Computed values

Within PBE, ZrTaNb4N6 [P3m1] is found to have a density of states within about 0.4 eV of the Fermi level of 0.249 states/eV per atom.
Within RPBE, Y<sub>5</sub>Al<sub>2</sub>N<sub>7</sub> (yttrium aluminum nitride) [R-3m] (in the unit cell of Sc<sub>5</sub>Al<sub>2</sub>N<sub>7</sub>) is found to have a density of states within about 0.4 eV of the Fermi level of 0.058 states/eV per atom.
C14 TiCr2 [P63/mmc] was studied in BLYP, where its density of states within about 0.4 eV of the Fermi level equals 0.812 states/eV per atom.
MoSi2C3 [P3m1] was studied in LDA (remark: doubtful: the average over energy may be far from the value at the Fermi level itself, and can even change the other way), where its density of states within about 0.4 eV of the Fermi level equals 0.357 states/eV per atom.
CaOsS<sub>3</sub> (calcium osmium sulfide) [Pnma] was studied in PBE, where its density of states within about 0.4 eV of the Fermi level equals 0.747 states/eV per atom and its energy relative to the I4/mcm structure equals -94.53 meV/atom.
CNb<sub>3</sub>O<sub>2</sub> [P-3m1] (in the unit cell of Nb<sub>3</sub>CN<sub>2</sub>) was studied in RPBE, where its density of states within about 0.4 eV of the Fermi level equals 0.576 states/eV per atom.
Within GFN1-xTB (tight binding), Zr3TaS8 [P2/m] (remark: doubtful: it relaxed to a cell whose proportions differ from the given one's by over 8%) is found to have a density of states within about 0.4 eV of the Fermi level of 0.422 states/eV per atom, a shear modulus (Hill average) of 19.21 GPa, a Young's modulus (Hill average) of 50.51 GPa and a Poisson's ratio (Hill average) of 0.315.
Within PBE+D3(BJ), WMo2ReS8 [Pmm2] (+1% uniaxial strain along [100]) is found to have a density of states within about 0.4 eV of the Fermi level of 0.244 states/eV per atom.
Within PBEsol, Li4NbCu3O8 [C2/m] (+4.5% biaxial strain in the (001) plane) (remark: doubtful) is found to have a density of states within about 0.4 eV of the Fermi level of 0.313 states/eV per atom, a largest spin moment on one atom of 0.729 μB and an energy relative to the unstrained cell of 24.65 meV/atom.
Ru<sub>2</sub>Si (ruthenium silicide) [Pnma] was studied in SCAN, where its density of states within about 0.4 eV of the Fermi level equals 0.713 states/eV per atom.
Within PBEsol, ZrTa2C3 [P21/m] (-1% uniaxial strain along [001]) is found to have a density of states within about 0.4 eV of the Fermi level of 0.283 states/eV per atom, an energy relative to the unstrained cell of 1.611 meV/atom and a uniaxial stress, positive in tension of -4.514 GPa.
Within SCAN, Ga<sub>3</sub>Al<sub>2</sub>InSb<sub>6</sub> (gallium aluminum indium antimonide) [Cm] is found to have a density of states within about 0.4 eV of the Fermi level of 0.377 states/eV per atom.
the Mg-Ir-Ga compound MgIr<sub>6</sub>Ga<sub>6</sub> [P6/mmm] (in the unit cell of MgCo<sub>6</sub>Ga<sub>6</sub>) was studied in LDA, where its density of states within about 0.4 eV of the Fermi level equals 0.591 states/eV per atom.
ordered Sr<sub>0.25</sub>Ca<sub>0.75</sub>Si<sub>2</sub> [C222] (ε_[010] = -2.4%, uniaxial) was studied in r²SCAN, where its density of states within about 0.4 eV of the Fermi level equals 0.270 states/eV per atom and its uniaxial stress, positive in tension equals -3.645 GPa.
WB<sub>4</sub> (tungsten boride) [Immm] was studied in r²SCAN, where its density of states within about 0.4 eV of the Fermi level equals 0.088 states/eV per atom.
C<sub>4</sub>NbSi<sub>3</sub> [P3m1] was studied in SCAN (remark: doubtful: the average over energy may be far from the value at the Fermi level itself, and can even change the other way), where its density of states within about 0.4 eV of the Fermi level equals 0.164 states/eV per atom.
Heusler Ag<sub>2</sub>LiSn was studied in PW91 (remark: doubtful), where its density of states within about 0.4 eV of the Fermi level equals 0.237 states/eV per atom.
W3MoTe8 [Pm] (+1.5% uniaxial strain along [001]) was studied in PBE+D3(BJ), where its density of states within about 0.4 eV of the Fermi level equals 0.306 states/eV per atom, its energy relative to the unstrained cell equals 0.706 meV/atom and its uniaxial stress, positive in tension equals 0.402 GPa.
Fe2SSe [C222] was studied in PBE, where its density of states within about 0.4 eV of the Fermi level equals 1.206 states/eV per atom and its largest spin moment on one atom equals 2.627 μB.
Within vdW-DF-cx, ordered Hf<sub>0.25</sub>Ti<sub>0.75</sub>Si<sub>2</sub> [C222] is found to have a density of states within about 0.4 eV of the Fermi level of 0.351 states/eV per atom.
Within BLYP, Sc<sub>3</sub>NiSi<sub>3</sub> (scandium nickel silicide) [C2/m] is found to have a density of states within about 0.4 eV of the Fermi level of 0.613 states/eV per atom.
AsAu<sub>6</sub>O<sub>8</sub>P [P23] (in the unit cell of Ag<sub>6</sub>AsPO<sub>8</sub>) was studied in r²SCAN (remark: doubtful), where its density of states within about 0.4 eV of the Fermi level equals 0.231 states/eV per atom.
Within r²SCAN, hexagonal Mg2Ni [P6222] (+0.5% biaxial strain in the (11-20) plane) is found to have a density of states within about 0.4 eV of the Fermi level of 0.476 states/eV per atom.
Within PBE, the Ti-Ni-Cu-Al compound Ti<sub>4</sub>NiCu<sub>3</sub>Al<sub>4</sub> [Pm] (+1.5% isotropic strain within the (001) plane) is found to have a density of states within about 0.4 eV of the Fermi level of 0.840 states/eV per atom, a spin polarisation near the Fermi level of 3.58 %, a largest spin moment on one atom of 0.837 μB, an energy relative to the unstrained cell of 4.977 meV/atom and a mean in-plane stress, positive in tension of 3.690 GPa.
Within PBE, HfTi<sub>2</sub>VO<sub>8</sub> (hafnium titanium vanadium oxide) [Pmmm] (ε_[001] = -1%, uniaxial) (remark: doubtful: the average over energy may be far from the value at the Fermi level itself, and can even change the other way) is found to have a density of states within about 0.4 eV of the Fermi level of 0.241 states/eV per atom.
Within r²SCAN+rVV10, HfTi<sub>2</sub>NbSi<sub>8</sub> (hafnium titanium niobium silicide) [Amm2] (+3% isotropic strain within the (001) plane) is found to have a density of states within about 0.4 eV of the Fermi level of 0.325 states/eV per atom.
Within PW91, Ba<sub>2</sub>LaAu<sub>3</sub>O<sub>6</sub> (barium lanthanum gold oxide) [P4/mmm] (remark: doubtful) is found to have a density of states within about 0.4 eV of the Fermi level of 0.112 states/eV per atom.
Within PBEsol, NiSb3 [Im-3] is found to have a density of states within about 0.4 eV of the Fermi level of 0.526 states/eV per atom.
Within PBEsol, WRuS<sub>4</sub> (tungsten ruthenium sulfide) [P2<sub>1</sub>/c] (external pressure of 5 GPa) is found to have a density of states within about 0.4 eV of the Fermi level of 0.610 states/eV per atom.
Within revPBE+D3(BJ), Al3B5Sb8 [P3m1] is found to have a density of states within about 0.4 eV of the Fermi level of 0.372 states/eV per atom.
Mo<sub>2</sub>SSe<sub>7</sub>Sn<sub>2</sub> [P3m1] was studied in LDA, where its density of states within about 0.4 eV of the Fermi level equals 0.387 states/eV per atom.
Within PBE, YFe3 [R-3m] (+1.6% biaxial strain in the (0001) plane, other dimensions held) is found to have a density of states within about 0.4 eV of the Fermi level of 0.998 states/eV per atom, a spin polarisation near the Fermi level of -26.43 %, a largest spin moment on one atom of 2.308 μB, an energy relative to the unstrained cell of 4.316 meV/atom and a mean in-plane stress, positive in tension of 2.938 GPa. Experimentally, unstrained YFe3 (R-3m) has an ordered moment of 1.77 μB (polycrystal, for Fe, 2 K, mean over Fe sites).